Q: What does HSEsol give for a neutral vacant Mo site in MnMoV₂ in P4/mmm, tetragonal (supercell size: 32 atoms)?
A: The density of electronic states g(E) within roughly 0.4 eV on either side of the Fermi level is 0.524 states/eV per atom.

Task: estimate the DFT (PBEsol) result for Cd₂Mg₂S₅Zn in Cm, monoclinic.
Answer: volume 22.6 Å3/atom

Q: What does DFT (PBEsol) give for the (110) surface of CrRuIrGa in F-43m (10.5 Å film) (remark: not the ground state)?
A: The magnetization M is 0.46 Bohr magnetons per atom.

Task: estimate the DFT (PBEsol) result for Co₅Mn₄Ni in P4/mmm, tetragonal.
Answer: density of electronic states g(E) within roughly 0.4 eV on either side of the Fermi level 1.218 states/eV per atom, spin polarization P close to the Fermi level 17.51 % and largest local spin magnetic moment μ_spin 2.711 Bohr magnetons

Task: estimate the PBEsol+DMFT result for CrAu3 in I4/mmm.
Answer: largest persistent d-electron local moment in the paramagnet 4.425 Bohr magnetons and largest unscreened (instantaneous) d-shell local moment 4.494 Bohr magnetons

Task: estimate the DFT (r2SCAN) result for Ag₇Al₂AuSb in Cm, monoclinic.
Answer: unit-cell parameter a 14.77 Å, b-axis length 4.069 Å, c-axis length 6.739 Å, crystal density 9.639 g/cm³, mean NN distance 2.770 Å and angle β between the conventional lattice vectors a and c 106.4 °

Q: What does vdW-DF3-opt2 give for molybdenum hemicarbide (Mo₂C) in P3̄1m, trigonal?
A: The density of electronic states g(E) within roughly 0.4 eV on either side of the Fermi level is 0.655 states/eV per atom.

Q: What does DFT (r2SCAN) give for a neutral Al vacancy (site 2 of 2) in Al2SnWO8 in Cm (36-atom cell, from the pure elements) (remark: doubtful: it includes the strain energy of another functional's geometry)?
A: The energy of formation is 13.12 eV.

Task: estimate the rVV10 result for a neutral Pb vacancy (next to 6 S) in Pb4S3Se in R-3m (32-atom cell, from the pure elements) (remark: doubtful: it includes the strain energy of another functional's geometry).
Answer: energy of formation 2.57 eV

Task: estimate the TASK result for a 2D sheet of zirconium(IV) selenide (ZrSe₂) in R3̄m, rhombohedral (1L).
Answer: CBM depth below vacuum 4.79 eV
In the lab, ZrSe2 (P-3m1) shows an electron affinity of 5.02 eV ((001) face, photoemission threshold minus known band gap).

Q: What does DFT (r2SCAN) give for Au₂InSb in R3̄m, rhombohedral?
A: The unit-cell parameter a is 4.184 Å, the c-axis length is 18.10 Å, the crystal density is 11.45 g/cm³, the mean NN distance is 2.846 Å and the minimum distance between any two atoms is 2.845 Å.

Q: What does rVV10 give for a neutral vacant Mo site (next to 2 Mo, 2 Nb and 4 Ti) in Mo₅NbTi₂ in I4/mmm, tetragonal (supercell size: 32 atoms)?
A: The density of electronic states g(E) within roughly 0.4 eV on either side of the Fermi level is 1.046 states/eV per atom.